Computed values

crystal	symmetry	system	method	result	expt.
Be₂H₄BNO₃F₂	No. 146	substitutional Si impurity at the B site, 1 of 4 replaced	r²SCAN+rVV10	calculated E_gap (HOMO-LUMO) 2.480 eV	-
tantalum (Ta)	No. 223	-	r2SCAN meta-GGA	mean atomic volume 18.5 Å3/atom	Ta (P-421m): volume 18.41 Å³/atom (diffraction)
Mo3Pd13	Amm2	neutral Mo vacancy (next to 1 Mo and 11 Pd), 32-atom cell	HSE06 hybrid DFT	density of states N(E) averaged over approximately E_F ± 0.4 eV 0.622 states/eV per atom	-
IrNi₄	-	(100) film, parent-cubic {310} orientation, with a thickness of about 8 Å	HSE06 hybrid DFT	density of states N(E) averaged over approximately E_F ± 0.2 eV 0.247 states/eV per atom; spin polarisation in the vicinity of the Fermi level -3.82 %; maximum spin magnetic moment on a single atom 1.112 Bohr magnetons	-
AgRhF₅	No. 15	neutral vacancy on the F sublattice (site 1 of 3), 28-atom supercell, referenced to the pure elements	DFT (PBEsol)	formation energy E_f 2.88 eV	-
A15 Nb₃Au	-	substitutional La impurity at the Nb site, 4.17% La doping	HSE06 hybrid DFT	density of states N(E) averaged over approximately E_F ± 0.4 eV 0.804 states/eV per atom	-
Ti₈Nb₂CrSb₅	No. 5	substitutional Bi impurity at the Sb site (next to 2 Nb and 8 Ti), 1 of 10 replaced	PET-OMat-S (machine-learned potential)	substitutional energy 1.05 eV	-
WAl₁₂	No. 204	substitutional La impurity at the W site, 1 of 4 replaced	DFT (PBEsol)	density of states N(E) averaged over approximately E_F ± 0.4 eV 0.410 states/eV per atom	-